Task: estimate the PBEsol result for the rubidium beryllium phosphide RbBeP (space group P6̄m2).
Answer: Debye characteristic temperature from elastic data 384.8 K

Q: What does HSE06 give for K₂AuBr₂Cl₂ (space group Cmmm) (-0.5% biaxial strain in the (001) plane)?
A: The calculated electronic band gap is 0.00 eV.

Q: What does r2SCAN give for ZnHg₄S₄Te (space group I4̄)?
A: The ΔEf is -0.35 eV atom⁻¹.

Task: estimate the r2SCAN result for the Ti-Pt-Ni compound TiPt₂Ni (space group P4/mmm) (on the lattice of ZrPt2Ni).
Answer: net magnetic moment μ 0.00 Bohr magnetons per atom

Task: estimate the PBEsol result for Ti5Mo (space group Cmmm).
Answer: N(E) within ~0.2 eV of EF 1.464 states/eV per atom

Q: What does r2SCAN give for CdGeN2 (space group R-3m)?
A: The ΔEf is 0.69 eV atom⁻¹.

Q: What does r2SCAN give for the Ru-In compound RuIn₃ (space group P4₂/mnm) (remark: without LO-TO splitting)?
A: The top zone-centre optical mode is 246 cm-1.

Task: estimate the evGW@r2SCAN result for Ag₂HgCl₂Br₂ (space group C2).
Answer: calculated electronic band gap 3.59 eV

Task: estimate the r2SCAN result for the Ag-Cu-Al compound Ag₂CuAl (space group P4mm).
Answer: volume per atom 15.1 Å^3/atom

Q: What does HSE12s give for Zn₅S₄Te (space group P3m1) (-3% uniaxial strain along [1-100])?
A: The calculated electronic band gap is 0.91 eV.

Q: What does optB86b-vdW give for YTaN₂O (space group Ima2)?
A: The harmonic mean of the directional hole effective masses is 1.615 mₑ.

Task: estimate the r2SCAN result for the rhenium cobalt germanide ReCoGe (space group P6₃/mmc).
Answer: ΔEf 0.29 eV atom⁻¹

Q: What does PBEsol give for InGa₄P₄Sb (space group Cm)?
A: The calculated electronic band gap is 0.66 eV.

Q: What does r2SCAN+rVV10 give for SbSeCl (space group C2/m) (+2% biaxial strain in the (100) plane)?
A: The strain energy Es is 3.170 meV/atom and the direction-averaged in-plane stress σip (positive for tension) is 0.905 GPa.

Task: estimate the HSE06 result for CsYCdCl6 (space group P312).
Answer: volume per atom 35.8 Å^3/atom

Q: What does rVV10 give for alpha-Bi₂Te₃ (-1.2% uniaxial strain along [1-100])?
A: The strain energy Es is 0.720 meV/atom and the uniaxial stress σ (positive in tension) is -0.528 GPa.

Q: What does LDA+SOC give for the gold tin antimonide AuSnSb (space group F4̄3m)?
A: The N(E) within ~0.2 eV of EF is 0.376 states/eV per atom and the mean carrier speed at the Fermi energy is 6.307 10⁵ m/s.

Task: estimate the SG4 result for the sodium lithium barium phosphide Na₂Li₂BaP₂ (space group R3̄m).
Answer: bulk modulus B0 36 GPa

Q: What does HISS give for MnPdNi2 (space group P4/mmm)?
A: The calculated electronic band gap is 0.00 eV.

Task: estimate the HSE06 result for the strontium zinc oxide SrZnO₂ (space group P3₁21).
Answer: volume per atom 15.3 Å^3/atom
Measurements on SrZnO2 (Pnma) find a volume of 13.90 Å³/atom (diffraction).

Q: What does r2SCAN give for the Nb-Ru-Cu compound NbRuCu₄ (space group F4̄3m)?
A: The lowest ω_opt(Γ) (< 0 if imaginary) is 110.8 cm-1.

Task: estimate the rVV10 result for AuSCl (space group P1̄).
Answer: volume per atom 24.4 Å^3/atom

Q: What does r2SCAN give for Y2TiMoO8 (space group I-4) (remark: doubtful)?
A: The harmonic mean of the directional hole effective masses is 2.645 mₑ.

Task: estimate the MACE-MPA-0 (machine-learned potential) result for the Nb-Ru-Pd compound NbRuPd (space group P6₃/mmc).
Answer: C44 47.00 GPa, polycrystalline Poisson's ratio ν (Hill average) 0.387, isotropic aggregate VP 5.616 km/s, polycrystalline transverse sound velocity 2.413 km/s and Debye characteristic temperature from elastic data 326.8 K